Computed values

compound; symmetry; method; remark; elastic stiffness c33 [GPa]; elastic stiffness c44 [GPa]; elastic stiffness c66 [GPa]; measured
FeAl2O4; Fd-3m; revPBE+D3; D3 may have made this false; 253; 102; 102; C44 133.5 GPa (single crystal, MHz ultrasonics)
B1 columbium carbide; -; PBE+D3; -; 718; 175; 175; C44 150 GPa (rock salt, single crystal)
ErPdSb; F-43m; revPBE; -; 134; 46.8; 46.8; -
TlCl (thallium monochloride); Pm-3m; AM05; -; 42.4; 7.4; 7.4; C44 7.69 GPa (cubic, single crystal, 298 K)
yttrium monoaluminate perovskite; -; r2SCAN0; -; 412; 157; 181; -
rock-salt ZrN; Fm-3m; PBE0; -; 587; 130; 130; C44 138 GPa (rock salt)
alpha-NiS; P63/mmc; r2SCANh; -; 186; 46.9; 58.6; -
Co3O4 (cobaltosic oxide); Fd-3m; r2SCAN; -; 318; 110; 110; -
MnSiO3 (manganese(II) metasilicate); P21/c; vdW-DF-cx; -; 232; 53.0; 41.3; -
alpha-elemental tin; -; r2SCAN; -; 66.2; 32.5; 32.5; C44 36.2 GPa (gray tin, 300 K)
hcp elemental cadmium; P63/mmc; OFR2; -; 45.0; 16.7; 39.7; C33 51.1 GPa (hcp, single crystal, 298 K), C44 20.4 GPa (single crystal, 298 K), C66 37.74 GPa (single crystal, 300 K)
alpha-BiB3O6; C2; AM05; it relaxed far from the starting structure; 120; 6.3; 64.4; -